{"compound": "cubic Li2PtAl", "space_group": "F-43m", "system": "(110) facet, 10.6 Å slab", "method": "GGA-PBEsol", "electron work function [eV]": 3.85}
{"compound": "cubic ordered Ta0.5Nb0.5", "space_group": "Fd-3m", "system": "Ti replacing Nb (Ti_{Nb}), 1/16 substitution", "method": "HSE12s", "N(E) within ~0.4 eV of EF [states/eV per atom]": 1.208}
{"compound": "hexagonal Y6NiSiGe", "space_group": "P-6", "method": "GGA-PBEsol", "N(E) within ~0.4 eV of EF [states/eV per atom]": 1.247, "Hill-averaged shear modulus GH [GPa]": 28.01, "aggregate Young's modulus Y (VRH) [GPa]": 73.75, "maximum zone-centre phonon frequency ω_max of the modelled cell [cm^-1]": 236.7, "mixing energy relative to Y6NiSi2 and Y6NiGe2 in the P-62m structure [meV per atom]": -0.354, "Poisson's ratio from the Hill-averaged bulk and shear moduli": 0.317}
{"compound": "tetragonal BaCuPS4", "space_group": "I-4", "method": "HSE", "theoretical band gap [eV]": 3.39}
{"compound": "rhombohedral lanthanum yttriate", "space_group": "R-3", "method": "HSE", "elastic stiffness coefficient c44 [GPa]": 51.10, "Poisson's ratio from the Hill-averaged bulk and shear moduli": 0.321, "isotropic aggregate VP [km/s]": 5.855, "speed of sound (shear waves, polycrystal) [km/s]": 3.004, "Debye temperature (elastic) [K]": 397.8}
{"compound": "TiVO4", "space_group": "Pmma", "system": "(110) surface, 6.6 Å film", "method": "GGA-PBEsol", "net magnetic moment μ [μB/atom]": 0.17}
{"compound": "CrB-type manganese monoboride", "system": "(100) facet, 8.7 Å slab", "method": "PBEsol+DMFT", "maximum dynamically screened moment of a d shell in the paramagnetic state [Bohr magnetons]": 3.445, "largest instantaneous d-shell moment m_inst [Bohr magnetons]": 3.627}
{"compound": "tetragonal UNI", "space_group": "P4/nmm", "system": "isolated sheet, 1 ML", "method": "DFT-LDA", "highest spin magnetic moment among all atomic sites [Bohr magnetons]": 1.785}
{"compound": "Sn2Si3C2Ge3", "space_group": "I-4m2", "system": "(100) surface, 7.5 Å film", "method": "HSE", "remark": "doubtful: it includes the strain energy of another functional's geometry", "E_surf [J m-2]": 1.06}
{"compound": "monoclinic Ru5Rh", "space_group": "C2/m", "system": "(100) facet, 4.7 Å slab", "method": "HSE", "theoretical band gap [eV]": 0.00}
{"compound": "SrYO", "space_group": "C2/m", "system": "(110) surface, 7.8 Å film", "method": "MACE-MPA-0 (machine-learned potential)", "remark": "doubtful: the cells may differ in a second way, such as a distortion that only some of them made, so their differences needn't come from the stated change", "E_surf [J m-2]": 0.40}
{"compound": "tetragonal Li2MgTiO4", "space_group": "I-4m2", "system": "(100) facet, 10.1 Å slab", "method": "HSEsol", "theoretical direct band gap [eV]": 3.633}
{"compound": "monoclinic TiMo2S6", "space_group": "Cm", "system": "isolated sheet, 1 ML", "method": "DFT-LDA", "electron affinity (EA) [eV]": 6.20}
{"compound": "hexagonal ScAuIn", "space_group": "P-62m", "system": "(10-10) facet, 11.0 Å slab", "method": "PET-OMat-S (machine-learned potential)", "E_surf [J m-2]": 1.13}
{"compound": "CoAlCl6", "system": "Rh replacing Co (Rh_{Co}) in a sheet, 1/4 substitution", "method": "SCAN+rVV10", "ionization energy [eV]": 7.45}
{"compound": "scheelite lutetium orthoniobate", "space_group": "I41/a", "system": "(001) facet, 10.7 Å slab", "method": "PBEsol+DMFT", "theoretical band gap [eV]": 4.52}
{"compound": "monoclinic SrCa5O6", "space_group": "C2/m", "system": "(010) facet, 10.3 Å slab", "method": "GGA-PBEsol", "theoretical direct band gap [eV]": 2.321}
{"compound": "monoclinic ordered Rb2MgI0.5Cl0.5Br3", "space_group": "C2/m", "method": "HSE", "theoretical band gap [eV]": 4.35}
{"compound": "InGa2Al2P5", "space_group": "I-4m2", "system": "(100) surface, 5.9 Å film", "method": "DFT-LDA", "electron affinity (EA) [eV]": 5.28}
{"compound": "monoclinic titanium trisulphide", "space_group": "P21/m", "system": "Ni replacing Ti (Ni_{Ti}), 1/8 substitution", "method": "TPSSh", "theoretical widest DOS gap near the Fermi level EF [eV]": 0.677, "theoretical highest occupied to lowest unoccupied eigenvalue gap [eV]": 0.677, "experimental value": "undoped TiS3 (P21/m): optical gap 1.0 eV (rounded literature value)"}
{"compound": "pseudo-scheelite CsO4I", "system": "(001) facet, 21.6 Å slab", "method": "HSE", "electron affinity (EA) [eV]": 3.78}
{"compound": "cubic MgRuNiGa", "space_group": "F-43m", "system": "neutral Ni vacancy (V_{Ni}), 32-site supercell", "method": "DFT-LDA", "N(E) within ~0.4 eV of EF [states/eV per atom]": 0.520}
{"compound": "fluorite-type platinum dialuminide", "system": "Cr replacing Pt (Cr_{Pt}), 1/8 substitution", "method": "HSEsol", "N(E) within ~0.4 eV of EF [states/eV per atom]": 0.357, "spin polarisation of the electronic states near the Fermi level [%]": -4.73, "net spin magnetisation per cell [Bohr magnetons]": 5.185, "highest spin magnetic moment among all atomic sites [Bohr magnetons]": 4.028}
{"compound": "tetragonal ordered Sr2Ir2GaSi0.5Ge0.5", "space_group": "I4mm", "method": "BEEF-vdW", "cell volume per atom [A^3/atom]": 23.7}